Simulation summary

Within r²SCAN, tetragonal copper(I) sulfide (+0.5% uniaxial deformation along [110]) (remark: without LO-TO splitting) is found to have a highest optical phonon frequency at Γ of 323 cm^-1.
Y₂Mg₃As₄ in P4̄3m, no. 215 was studied in LDA (remark: without LO-TO splitting), where its highest optical phonon frequency at Γ equals 322 cm^-1.
Within MACE-MPA-0 (machine-learned potential), Ti₃WO₈ in Cm, no. 8 (remark: without LO-TO splitting) is found to have a highest optical phonon frequency at Γ of 653 cm^-1.
An isolated sheet of tin monoxide (biaxial in-plane strain ε = -1.6%) was studied in PBEsol (remark: without LO-TO splitting), where its highest optical phonon frequency at Γ equals 581 cm^-1.
Within PET-MAD-S 1.6 (machine-learned potential), L10 GaTi (+1.2% (001) biaxial strain) (remark: without LO-TO splitting) is found to have a highest optical phonon frequency at Γ of 268 cm^-1.
B2 MoW was studied in PET-OMAD-S (machine-learned potential) (remark: without LO-TO splitting), where its highest optical phonon frequency at Γ equals 180 cm^-1.
Within EAM (force field), NiPd₂CoFe₄ in R3m, no. 160 (remark: without LO-TO splitting) is found to have a highest optical phonon frequency at Γ of 265 cm^-1.
Within PET-OMAD-S+D3(BJ) (machine-learned potential), AlIn₄As₅ in R3m, no. 160 (remark: without LO-TO splitting) is found to have a highest optical phonon frequency at Γ of 358 cm^-1.
Within PBE, Si2GeSn in Pm (+1.5% biaxial strain in the (010) plane) (remark: without LO-TO splitting) is found to have a highest optical phonon frequency at Γ of 421 cm^-1.
Al₃GaP₂As₂ in Pm, no. 6 (+1% (001) biaxial strain) was studied in PBE (remark: without LO-TO splitting), where its highest optical phonon frequency at Γ equals 416 cm^-1.
Within PET-OMat-S (machine-learned potential), HgBa₂TeO₆ in Fm3̄m, no. 225 (remark: without LO-TO splitting) is found to have a highest optical phonon frequency at Γ of 649 cm^-1.
VZrN₂ in Pmmn, no. 59 was studied in PET-OMat-S (machine-learned potential) (remark: without LO-TO splitting), where its highest optical phonon frequency at Γ equals 641 cm^-1.
Within PET-MAD-S 1.6 (machine-learned potential), CdCaPF in P4/nmm, no. 129 (remark: without LO-TO splitting) is found to have a highest optical phonon frequency at Γ of 338 cm^-1.
Within GFN1-xTB (tight binding), In6PAs5 in P3m1 (remark: without LO-TO splitting) is found to have a highest optical phonon frequency at Γ of 335 cm^-1.
NaCl-type scandium antimonide was studied in PBE (remark: without LO-TO splitting), where its highest optical phonon frequency at Γ equals 207 cm^-1.
NbTiSr₂O₆ in P4/mmm, no. 123 (-3% (001) biaxial strain) was studied in r²SCAN (remark: without LO-TO splitting), where its highest optical phonon frequency at Γ equals 863 cm^-1.
zinc tin arsenide in P4̄m2, no. 115 (lattice parameters set to ZnSnP₂ values) was studied in optB88-vdW (remark: without LO-TO splitting), where its highest optical phonon frequency at Γ equals 279 cm^-1.
Within PBE+D3(BJ), CuSbPI in P3m1, no. 156 (remark: without LO-TO splitting) is found to have a highest optical phonon frequency at Γ of 273 cm^-1.
Within MACE-MPA-0 (machine-learned potential), Al₄PtCoNi₂ in P4/mmm, no. 123 (remark: without LO-TO splitting) is found to have a highest optical phonon frequency at Γ of 352 cm^-1.
MoLaMgNaO₆ in F4̄3m, no. 216 was studied in PET-OMat-S+D3(BJ) (machine-learned potential) (remark: without LO-TO splitting), where its highest optical phonon frequency at Γ equals 852 cm^-1.
ZnCdTe₂ in P3m1, no. 156 (uniaxial strain ∥ [112̄0]: +1.5%, transverse dimensions constant) was studied in PET-MAD-S 1.6 (machine-learned potential) (remark: without LO-TO splitting), where its highest optical phonon frequency at Γ equals 172 cm^-1.
Within r²SCAN, CuAlTi2O6 in R3 (-1.2% biaxial strain in the (0001) plane) (remark: without LO-TO splitting) is found to have a highest optical phonon frequency at Γ of 745 cm^-1.
CsCl-type MgLi was studied in PBEsol (remark: without LO-TO splitting), where its highest optical phonon frequency at Γ equals 324 cm^-1.
Ti3AlN in Pm-3m (at 6 GPa) was studied in LDA (remark: without LO-TO splitting), where its highest optical phonon frequency at Γ equals 710 cm^-1.
SiH in P-3m1 (-3% biaxial strain in the (0001) plane) was studied in LDA (remark: without LO-TO splitting), where its highest optical phonon frequency at Γ equals 2121 cm^-1.
Within PBE, Sr2SnTiO6 in P4mm (remark: without LO-TO splitting) is found to have a highest optical phonon frequency at Γ of 764 cm^-1.
Within MACE-MPA-0 (machine-learned potential), Mg6CdS7 in R-3m (remark: without LO-TO splitting) is found to have a highest optical phonon frequency at Γ of 388 cm^-1.
Within PBEsol, B2 MgTl in Pm-3m (+1.5% biaxial strain in the (001) plane, other dimensions held) (remark: without LO-TO splitting) is found to have a highest optical phonon frequency at Γ of 143 cm^-1.
Within MACE-MPA-0+D3(BJ) (machine-learned potential), CuCsH₂O₂ in C2, no. 5 (remark: without LO-TO splitting) is found to have a highest optical phonon frequency at Γ of 3556 cm^-1.
Within PBEsol+D3(BJ), 2H-cuprous aluminate in P6₃/mmc, no. 194 (remark: without LO-TO splitting) is found to have a highest optical phonon frequency at Γ of 853 cm^-1. As measured, CuAlO2 (delafossite, R-3m) has a highest zone-centre phonon of 767 cm⁻¹ (powder, Raman spectroscopy).
PbSi3C2Ge2 in Cmm2 was studied in GFN1-xTB (tight binding) (remark: without LO-TO splitting), where its highest optical phonon frequency at Γ equals 729 cm^-1.
dihafnium nitride in P4₂/mnm, no. 136 (+2.4% (001) biaxial strain) was studied in PBEsol (remark: without LO-TO splitting), where its highest optical phonon frequency at Γ equals 560 cm^-1.